C2H6ClNO4S2 (P21/c): theory against experiment

Volume
- lab: 11.69 Å³/atom (173 K, diffraction)
- calculated, r²SCAN+rVV10: 11.09 Å³/atom